Calculated properties

| Crystal | Symmetry | System | Method | Remark | Result | experiment |
|---|---|---|---|---|---|---|
| Al2 Mg1 P2 | P63/mmc, no. 194 | - | DFT-HSE06 | - | mean atomic volume 19.3 Å³ per atom | - |
| Al3 Cu1 Ni2 | P3m1, no. 156 | - | MACE-MPA-0 (machine-learned potential) | - | lowest zone-center optical phonon frequency (negative if imaginary) 64.29 cm^-1 | - |
| B1 Li1 Se2 | I-42d, no. 122 | - | DFT-PBEsol | without LO-TO splitting | highest optical phonon frequency at Γ 616 cm^-1 | - |
| C6H8N2 | P21/c, no. 14 | - | rVV10 | - | hole eff. mass (directional harmonic avg.) 1.641 m_0 | - |
| Co2 Ir1 Ta1 | Amm2, no. 38 | - | DFT-r2SCAN | - | mean atomic volume 13.0 Å³ per atom | - |
| YGe3 | Cmcm | at 4 GPa | DFT-r2SCAN | - | density of states within about 0.2 eV of the Fermi energy 0.277 states/eV per atom | - |
| Co1 Mg1 Mn1 Pt1 | P-42m, no. 111 | - | DFT-HSE06 | - | density of states within about 0.4 eV of the Fermi energy 0.361 states/eV per atom; spin polarization around the Fermi energy -28.56 %; largest atomic spin magnetic moment 3.953 Bohr magnetons | - |
| YCu2Sc2Te2O4 | I4/mmm | on the lattice of YCu2Bi2Te2O4 | r²SCAN+D3(BJ) | - | density of states within about 0.4 eV of the Fermi energy 0.143 states/eV per atom | - |
| ordered Mg0.5Zn0.5S | Pmc21, no. 26 | -2.4% uniaxial strain along [010] | DFT-r2SCAN | - | electron effective mass 0.24 m_0 | - |
| ordered MoSe0.25Te1.75 | P3m1, no. 156 | - | rSCAN | doubtful: it includes the strain energy of another functional's geometry | ΔEf -0.35 eV atom⁻¹ | - |
| BaTiO3 | Amm2 | +1.8% shear strain between [001] and [010] | WC | doubtful | hole eff. mass (directional harmonic avg.) 1.221 m_0 | - |
| Gd2 O7 Sn2 | C2/m, no. 12 | - | CHGNet 0.3.0 (machine-learned potential) | - | mean atomic volume 17.0 Å³ per atom | - |
| rock-salt RbCl | Fm-3m, no. 225 | - | vdW-DF2 | - | Voigt-Reuss-Hill Poisson ratio ν_VRH 0.280; longitudinal sound velocity vl (polycrystalline) 3.754 km/s; aggregate shear-wave velocity VS 2.075 km/s; ΘD (elastic) 208.1 K | Poisson's ratio 0.295 (rock salt, 298 K, Hill average of single-crystal elastic constants, ultrasonic pulse), longitudinal speed of sound 3.068 km/s (rock salt, 300 K, Hill average of single-crystal elastic constants, resonance), transverse speed of sound 1.658 km/s (isotropic speed), Debye temperature 168 K (298 K, from elastic constants, sound velocities) |
| As1 Ga5 N2 P2 | Imm2, no. 44 | -1% uniaxial strain along [010] | GW (G0W0@r²SCAN) | - | theoretical energy gap 1.35 eV | - |
| ZrIr | P4/mmm | - | DFT-PBEsol | - | mean atomic volume 17.3 Å³ per atom | ZrIr (Pm-3m): volume 18.26 Å³/atom (diffraction) |
| NaReF6 | Fm-3m | - | DFT-r2SCAN | doubtful: the average over energy may be far from the value at the Fermi level itself, and can even change the other way | density of states within about 0.2 eV of the Fermi energy 0.954 states/eV per atom | - |